Simulation summary

r2SCAN with HSE06 band edges run on Ba4Sn3O10 (space group I4/mmm, tetragonal), substitutional fluorine on the oxygen site, site 4e at 0 0 0.21, in the growth that favours it most finished: formation energy with Fermi level in mid gap = -0.80 eV
r2SCAN run on CaCuAuGa2 (space group I-4m2) finished: field gradient Vzz (Au) = 1.92 ×10²¹ V/m², field gradient's asymmetry (Au) = 0.00, quadrupole coupling size (Au) = 25.4 MHz, highest NQR line (Au) = 12.7 MHz
r2SCAN run on V2IrPt8 (space group C2/m, monoclinic), 193Ir Mössbauer spectrum finished: quadrupole splitting (Ir) = 0.53 mm/s, field gradient Vzz (Ir) = 3.44 ×10²¹ V/m², field gradient's asymmetry (Ir) = 0.14
r2SCAN run on Sr4BiO6 (space group R-3c, rhombohedral) finished: net magnetic moment = 0.00 μB/atom
r2SCAN run on K2AuPO4 (space group P21/m), at 300 K finished: four phonon percent of heat carrying phonons scattering = 13, tunnelling percent of conductivity = 18
r2SCAN with HSE06 band edges run on Mg2SiO4 (space group P-3m1, trigonal), substitutional chlorine on the oxygen site, site 6i at 0.19 0.81 0.22, in the growth that favours it most finished: formation energy with Fermi level at valence band top (charge +1) = -1.90 eV, formation energy with Fermi level at valence band top (charge -1) = 8.34 eV
r2SCAN run on KEuCr2O8 (space group C2/m, monoclinic) finished: site moments (Eu) = 5.94 μB
r2SCAN run on Pt2ZnSi2 (space group C2/m) finished: field gradient's asymmetry (Si) = 0.16
HSE06 run on Np2PH2Se (space group P-3m1, trigonal) finished: calculated band gap = 0.75 eV
GW (G0W0 from r2SCAN) run on Ag2GeS3 (space group Cmc21, orthorhombic) finished: calculated least direct gap = 1.99 eV, calculated band gap with spin-orbit coupling = 1.88 eV, calculated least direct gap with spin-orbit coupling = 1.95 eV; vs measured: smallest direct gap = 2.13 eV (powder, UV-vis diffuse reflectance), band gap = 1.98 eV (optical absorption edge)
r2SCAN+rVV10 with HSE06 band edges run on Sb(0001)/Si3N4(10−10) (α-silicon nitride structure) interface finished: electron barrier = 3.24 eV
r2SCAN + SOC run on Y2CoGe2 (space group C2/m) finished: orbital moments (spins along [1 0 −0.84], Co) = 0.076 μB